Calculated properties

* Ga$_{3}$BN$_{2}$P$_{2}$ in P3m1, with the lattice vectors of Al$_{3}$BN$_{2}$P$_{2}$: HSE06 theoretical VBM–CBM gap 0.00 eV
* CuCoO$_{4}$ in I4$_{1}$md: HSE03 theoretical VBM–CBM gap 0.00 eV
* CoIrPt4Al8 in C2/m, -2.4% biaxial strain in the (010) plane: HSE06 theoretical VBM–CBM gap 0.00 eV
* alpha-oxygen (O), at p = 1.5 GPa: HISS theoretical VBM–CBM gap 5.07 eV
* TiTaFeCo in F-43m, -3% biaxial strain in the (001) plane: LDA (VWN) theoretical VBM–CBM gap 0.00 eV
* AlIrTiCa in P4/nmm, (110) biaxial strain, ε = -1.5%: PBEsol theoretical VBM–CBM gap 0.00 eV
* Al2NP in R3m, at 6 GPa: r2SCAN theoretical VBM–CBM gap 0.00 eV
* BiAgBa in P6$_{3}$/mmc: r2SCAN theoretical VBM–CBM gap 0.00 eV
* famatinite Cu$_{3}$SbS$_{4}$ in I$\bar{4}$2m, uniaxial [001] strain of -0.5%: HSE06 (remark: doubtful) theoretical VBM–CBM gap 0.46 eV [expt.: unstrained Cu3SbS4 (famatinite, I-42m): band gap = 0.74 eV (298 K)]
* Ti$_{3}$MgN in Pm$\bar{3}$m: TPSS theoretical VBM–CBM gap 0.00 eV
* In7GaN5Sb3 in R3m: HISS theoretical VBM–CBM gap 0.00 eV
* Nb$_{4}$P$_{5}$ in I4/m: r²SCAN-L theoretical VBM–CBM gap 0.00 eV
* CdSbSe$_{2}$I in C2/m: HSE06 theoretical VBM–CBM gap 1.75 eV
* YbTlSe$_{2}$ in P6$_{3}$/mmc: TASK (remark: 4f levels left out) theoretical VBM–CBM gap 2.08 eV
* Zr3TaGa2 in P-3m1: SG4 theoretical VBM–CBM gap 0.00 eV
* cubic ZrBaO$_{3}$, P4/mbm symmetry prior to optimization: PBEsol theoretical VBM–CBM gap 3.16 eV [expt.: band gap = 5.0 eV (perovskite, powder, optical spectroscopy)]
* Sr2NaO2I in R-3m: HSE06 theoretical VBM–CBM gap 2.38 eV
* PdSr$_{3}$La in I4mm: r²SCAN+SOC theoretical VBM–CBM gap 0.00 eV
* BaCdTiSe4 in P21/m, +2% biaxial strain in the (100) plane, other dimensions held: HSE06 theoretical VBM–CBM gap 2.30 eV
* C8H6N2O2S4 in P-1: revPBE0 theoretical VBM–CBM gap 2.55 eV
* CuAu$_{2}$PO$_{4}$ in P1: PBEsol (remark: doubtful: the gap is so narrow that the bands may be crossed or inverted) theoretical VBM–CBM gap 0.12 eV
* LaLuN2 in P4/mmm: HSE06 (remark: doubtful) theoretical VBM–CBM gap 0.49 eV
* Cu$_{3}$BaO$_{4}$ in Cmmm: HSE06 (remark: doubtful) theoretical VBM–CBM gap 2.63 eV
* CoZnKH$_{6}$ in P312, at p = 5 GPa: PBEsol+DMFT theoretical VBM–CBM gap 1.41 eV
* Cd$_{2}$UO$_{5}$ in C2/c, (001) biaxial strain, ε = +3%: HSE06 theoretical VBM–CBM gap 3.83 eV
* NbHf$_{3}$O$_{8}$ in Cmmm: PBEsol (remark: doubtful: a missing or small moment may come from starting with too little spin, or none) theoretical VBM–CBM gap 0.00 eV
* Si$_{2}$CO$_{6}$ in C2, +1.5% biaxial (001) strain at constant perpendicular cell length: PBEsol theoretical VBM–CBM gap 6.01 eV
* In$_{3}$AgAs$_{2}$S$_{2}$ in P$\bar{4}$m2: TPSSh theoretical VBM–CBM gap 0.56 eV
* NiLaBaSbO$_{6}$ in Cm: GW (G0W0@HSE06) (remark: doubtful: the step to a band edge, which was taken from another method's bands, may not hold here) theoretical VBM–CBM gap 4.54 eV
* Pb$_{3}$SnMn$_{2}$ in Fmm2, (001) biaxial strain, ε = -1.2%: PBEsol theoretical VBM–CBM gap 0.00 eV
* Ga$_{3}$Se$_{3}$S in R$\bar{3}$m: LDA theoretical VBM–CBM gap 0.00 eV
* pseudobrookite Ti$_{2}$MgO$_{5}$, applied [010]–[100] shear of +5.4%: PBEsol theoretical VBM–CBM gap 2.82 eV [expt.: unstrained Ti2MgO5 (pseudobrookite, Cmcm): band gap = 3.4 eV]